Simulation summary

| crystal | symmetry | case | functional | remark | result | experimental value |
|---|---|---|---|---|---|---|
| Ga3 Pt5 | Cmmm, #65 | at a pressure of 10 GPa | PET-MAD-S 1.6 (machine-learned potential) | - | mean atomic volume 14.2 Å³ per atom | Ga3 Pt5 (Cmmm) at ambient pressure: volume 14.74 Å³/atom (diffraction) |
| Al5 As4 P1 | I-4m2, #119 | cell parameters taken from Ga₅PAs₄ | DFT (PBE) | doubtful | m_e* 0.34 m0 | - |
| Al4 As2 P1 Sb1 | Cm, #8 | - | r2SCAN meta-GGA | - | mean atomic volume 23.8 Å³ per atom | - |
| lithium niobate (LiNbO₃) | C2/m, #12 | - | HSE06@PBE | - | calculated direct band gap 5.638 eV | LiNbO3 (R3c): smallest direct gap 4.12 eV (optical absorption) |
| Cr1 Na4 O4 | P-1, #2 | - | PBE+U | - | magnetic moment per atom 0.22 μ_B/atom | - |
| VSnS2Se2 | - | sheet, +0.75% uniaxial strain in its plane, at right angles to a shortest lattice vector | AM05 | - | DOS near E_F (about ±0.2 eV) 0.500 states/eV per atom; spin polarisation near the Fermi level 53.60 %; max. atomic spin moment m_s 0.923 μB | - |
| As2 In5 P3 | R3m, #160 | at a pressure of 6 GPa | DFT (PBEsol) | - | dilatation ΔV/V -7.687 % | - |
| Ge1 Si5 | Pm, #6 | shear strain of +2.4% between the [010] and [001] directions | DFT (PBE) | - | m_e* 0.37 m0 | - |